Simulation summary

| Formula | Symmetry | System | Method | Result | measured |
|---|---|---|---|---|---|
| La2CrAl3 | P6_3/mmc, No. 194 | - | DFT-PBEsol | incompressibility 69 GPa | - |
| Na2Li2PbSb2 | R-3m | (10-11) surface, 8.4 Å film | PBEsol+D3(BJ) | ionization potential (IP) 3.80 eV | - |
| InAlCl6 | C2, No. 5 | ultrathin sheet, 4 layers | r2SCAN+D3(BJ) | cleavage energy 0.19 J m-2 | - |
| tetragonal CsO2 | I4/mmm, No. 139 | (001) slab, 10.7 Å film | DFT-PBEsol | γ_surf 0.12 J m-2 | - |
| GaAl2B2N5 | Imm2, No. 44 | (010) slab, 21.4 Å film | DFT (LDA) | EA 2.35 eV | - |
| Cu2PdSiTe4 | I-42m, No. 121 | neutral Si vacancy defect, 32-atom cell | vdW-DF-cx | density of electronic states g(E) within roughly 0.4 eV on either side of the Fermi level 0.627 states/eV per atom | - |
| chalcopyrite MgSiAs2 | I-42d | Bi substituting for Mg, 1 in 16 | DFT-r2SCAN | theoretical largest eigenvalue gap in the neighborhood of the Fermi level 0.765 eV; theoretical occupied-unoccupied gap 0.000 eV | undoped MgSiAs2 (I-42d): band gap = 1.83 eV |
| PdSnS | P2_13, No. 198 | (001) slab, 9.2 Å film | GW (G₀W₀@r2SCAN) | theoretical bandgap energy 0.95 eV | - |
| BaRuO4 | P21/c | F substituting for O (site 4 of 4), 1 in 16 | DFT-HSE06 | substitution energy E_sub -1.06 eV | - |
| Li5CuO4 | - | (100) film, about 10 Å thick (on the ordered crystal's own axes) | HISS | EA 2.49 eV | - |
| Hf5ZrCo4 | P4/mmm, No. 123 | - | PET-OMat-S (machine-learned potential) | E_f -0.31 eV per atom | - |
| BaAgAuSnSe4 | C2, No. 5 | neutral native Ag interstitial, 32-atom cell | DFT-HSE06 | theoretical largest eigenvalue gap in the neighborhood of the Fermi level 0.336 eV; theoretical occupied-unoccupied gap 0.000 eV | - |